Simulation summary

Within PBE+D3(BJ), Mo2S2SeTe in P3m1, trigonal is found to have an a of 3.261 Å and a unit-cell edge length c of 12.55 Å. Within DFT (PBE), In3As2Sb in Cm, monoclinic is found to have an a of 7.762 Å, a cell parameter along the b axis of 13.45 Å, a unit-cell edge length c of 4.478 Å, a ρ_calc of 5.359 g/cm^3, a mean distance to the closest neighbouring atom of 2.709 Å and an avg. distance from Sb to its 4 NNs of 2.848 Å. Within DFT (PBE), InNi2Mg in I4/mmm, tetragonal is found to have an a of 4.358 Å, a unit-cell edge length c of 6.222 Å, a ρ_calc of 7.208 g/cm^3, a mean distance to the closest neighbouring atom of 2.677 Å and an avg. distance from Ni to its 8 NNs of 2.677 Å. Germanium at the indium position (Ge_{In}) in GaInZn3O6 in R3m, rhombohedral (1-in-4 replacement) was studied in DFT (PBE), where its a equals 3.323 Å, its unit-cell edge length c equals 42.02 Å, its average distance from the impurity site to the 6 nearest atoms equals 2.015 Å and its change in cell volume per atom equals -0.994 %. Within DFT (PBE), CeCu2Ge2 in I4/mmm is found to have an a of 4.164 Å, a unit-cell edge length c of 10.21 Å, a ρ_calc of 7.734 g/cm^3, a mean distance to the closest neighbouring atom of 2.604 Å and a shortest nearest-neighbor distance of 2.455 Å. In experiments on it, a = 4.17, c = 10.2 Å (X-ray powder diffraction). AlGa5P2As4 in Pm, monoclinic was studied in DFT (PBEsol), where its a equals 6.847 Å, its cell parameter along the b axis equals 3.954 Å, its unit-cell edge length c equals 9.678 Å and its lattice angle β of the conventional cell equals 90.01 degrees. Chlorine at the oxygen position (Cl_{O}) in nickelous oxide in R-3m, rhombohedral (1-in-14 replacement) was studied in DFT (PBEsol), where its a equals 2.959 Å, its unit-cell edge length c equals 7.182 Å, its average distance from the impurity site to the 6 nearest atoms equals 2.242 Å and its change in cell volume per atom equals 3.828 %. Within PBE+D3(BJ), BiLiCl2Br2 in Cmmm, orthorhombic is found to have an a of 8.548 Å, a cell parameter along the b axis of 9.870 Å and a unit-cell edge length c of 4.025 Å. Within rev-vdW-DF2, GeBiSbSe4 in R3m, rhombohedral is found to have an a of 4.061 Å and a unit-cell edge length c of 39.18 Å. cubic gallium monophosphide was studied in DFT (PBEsol), where its a equals 5.435 Å, its ρ_calc equals 4.166 g/cm^3, its mean distance to the closest neighbouring atom equals 2.353 Å and its avg. distance from Ga to its 4 NNs equals 2.353 Å. As measured, GaP (F-43m) has a = 5.451 Å (powder X-ray diffraction) and a density of 4.13 g/cm³ (theoretical density). F substituting for O in ZrO2 in P42/nmc (1 in 16) was studied in DFT (LDA), where its a equals 3.576 Å, its unit-cell edge length c equals 5.073 Å, its average distance from the impurity site to the 10 nearest atoms equals 2.405 Å and its change in cell volume per atom equals 0.289 %. Within DFT (r2SCAN), sulfur at the chlorine position (S_{Cl}) (site 3 of 3) in AgNa4Cl5 in C2/m, monoclinic (1-in-15 replacement) is found to have an a of 6.785 Å, a cell parameter along the b axis of 19.71 Å, a unit-cell edge length c of 3.962 Å, an average distance from the impurity site to the 6 nearest atoms of 2.684 Å and a change in cell volume per atom of -0.693 %. Within DFT (PBEsol), Hg2Zn2S3Se in P3m1 is found to have an a of 3.987 Å and a unit-cell edge length c of 13.36 Å. Within DFT (PBEsol), bismuth at the selenium position (Bi_{Se}) in Mg3Li2As2Se in P4/mmm, tetragonal (1-in-4 replacement) is found to have an a of 3.905 Å, a unit-cell edge length c of 9.938 Å, an average distance from the impurity site to the 6 nearest atoms of 2.803 Å and a change in cell volume per atom of 2.754 %. Phosphorus at the selenium position (P_{Se}) (site 3 of 3) in a sheet of Sb4Se3Te3 (1-in-6 replacement) was studied in DFT (r2SCAN), where its a equals 4.125 Å, its cell parameter along the b axis equals 7.148 Å, its out-of-plane distance between the outermost atoms equals 7.221 Å, its average distance from the impurity site to the 3 nearest atoms equals 2.627 Å and its relative change in area per atom equals -1.813 %. Gallium at the aluminum position (Ga_{Al}) in chalcopyrite silver thioaluminate (1-in-8 replacement) was studied in DFT (r2SCAN), where its a equals 5.727 Å, its unit-cell edge length c equals 10.34 Å, its average distance from the impurity site to the 4 nearest atoms equals 2.284 Å and its change in cell volume per atom equals 0.189 %. Within DFT (r2SCAN), phosphorus at the oxygen position (P_{O}) (next to 2 Ru and 1 W) in RuWO4 in Cmmm, orthorhombic (6.25% P substitution) is found to have an a of 6.951 Å, a cell parameter along the b axis of 6.840 Å, a unit-cell edge length c of 2.881 Å, an average distance from the impurity site to the 3 nearest atoms of 2.204 Å and a change in cell volume per atom of 4.465 %. Within DFT (LDA), nickel at the titanium position (Ni_{Ti}) in barium metatitanate in Pm-3m, cubic (1-in-8 replacement) is found to have an a of 3.923 Å, an average distance from the impurity site to the 6 nearest atoms of 1.926 Å and a change in cell volume per atom of -1.249 %. F substituting for O (site 2 of 4) in Ge3SiO8 in P2/m (12.5% F) was studied in DFT (r2SCAN), where its a equals 4.502 Å, its cell parameter along the b axis equals 2.827 Å, its unit-cell edge length c equals 9.144 Å, its average distance from the impurity site to the 3 nearest atoms equals 2.204 Å and its change in cell volume per atom equals 8.156 %. Within DFT (PBE), a nanosheet of W3S4Se2 is found to have an a of 5.592 Å and an out-of-plane distance between the outermost atoms of 3.298 Å. Within DFT (PBEsol), a thin film exposing the (110) face of SnHgTi2 (t_film ≈ 7 Å, surface ∥ parent {101}_tet) is found to have an a of 5.103 Å, a cell parameter along the b axis of 5.887 Å, a mean distance to the closest neighbouring atom of 2.843 Å and an out-of-plane distance between the outermost atoms of 5.475 Å. Within DFT (r2SCAN), Nb substituting for Hf in HfAl in P4/mmm (6.25% Nb) is found to have an a of 2.976 Å, a unit-cell edge length c of 4.160 Å, an average distance from the impurity site to the 12 nearest atoms of 2.934 Å and a change in cell volume per atom of -0.578 %. Within DFT (PBEsol), Au substituting for Pd in Fe2PtPd in Cmmm (25% Au) is found to have an a of 5.368 Å, a cell parameter along the b axis of 7.456 Å, a unit-cell edge length c of 2.683 Å, an average distance from the impurity site to the 12 nearest atoms of 2.687 Å and a change in cell volume per atom of 1.087 %. Within DFT (PBEsol), cadmium at the copper position (Cd_{Cu}) (next to 3 Al, 6 Cu and 3 Pt) in Al2Cu4Pt in R3m, rhombohedral (6.25% Cd substitution) is found to have an a of 2.708 Å, a unit-cell edge length c of 44.19 Å, an average distance from the impurity site to the 12 nearest atoms of 2.715 Å and a change in cell volume per atom of 2.261 %. Within DFT (PBEsol), RuNi3 in Pmmn is found to have an a of 4.103 Å, a cell parameter along the b axis of 5.013 Å, a unit-cell edge length c of 4.322 Å, a ρ_calc of 10.35 g/cm^3, a mean distance to the closest neighbouring atom of 2.487 Å and a shortest nearest-neighbor distance of 2.484 Å. Chlorine at the carbon position (Cl_{C}) (next to 1 Nb and 5 Ta) in NbTa3C4 in Cmmm, orthorhombic (1-in-16 replacement) was studied in DFT (PBE), where its a equals 6.413 Å, its cell parameter along the b axis equals 9.051 Å, its unit-cell edge length c equals 3.201 Å, its average distance from the impurity site to the 6 nearest atoms equals 2.525 Å and its change in cell volume per atom equals 3.323 %. Within DFT (PBEsol), sulfur at the fluorine position (S_{F}) in strontium hydride fluoride in I-4m2, tetragonal (+0.75% biaxial strain in the (001) plane, 1/8 doping) is found to have an a of 4.112 Å, a unit-cell edge length c of 5.957 Å, an average distance from the impurity site to the 4 nearest atoms of 2.698 Å and a change in cell volume per atom of 3.976 %. Within DFT (PBEsol), a nanosheet of AlInS2 is found to have an a of 3.679 Å, a mean distance to the closest neighbouring atom of 2.418 Å, an out-of-plane distance between the outermost atoms of 4.957 Å and an avg. distance from Al to its 4 NNs of 2.429 Å. Zinc at the aluminum position (Zn_{Al}) in AlBN2 in P-4m2, tetragonal (1-in-8 replacement) was studied in DFT (PBE), where its a equals 2.797 Å, its unit-cell edge length c equals 4.207 Å, its average distance from the impurity site to the 4 nearest atoms equals 1.950 Å and its change in cell volume per atom equals 0.425 %. Y2Al2GeSi in C2/m was studied in DFT (PBE), where its a equals 15.50 Å, its cell parameter along the b axis equals 4.036 Å, its unit-cell edge length c equals 10.40 Å and its lattice angle β of the conventional cell equals 132.1 degrees. Within DFT (PBE), Sb substituting for S in a sheet of Ge4Se3S (1 in 4) is found to have an a of 7.832 Å, a cell parameter along the b axis of 8.513 Å, an out-of-plane distance between the outermost atoms of 3.146 Å, an average distance from the impurity site to the 3 nearest atoms of 2.816 Å and a relative change in area per atom of -0.737 %. MoSeS in C2/m was studied in PBE+D3(BJ), where its a equals 25.50 Å, its cell parameter along the b axis equals 3.212 Å and its unit-cell edge length c equals 5.551 Å.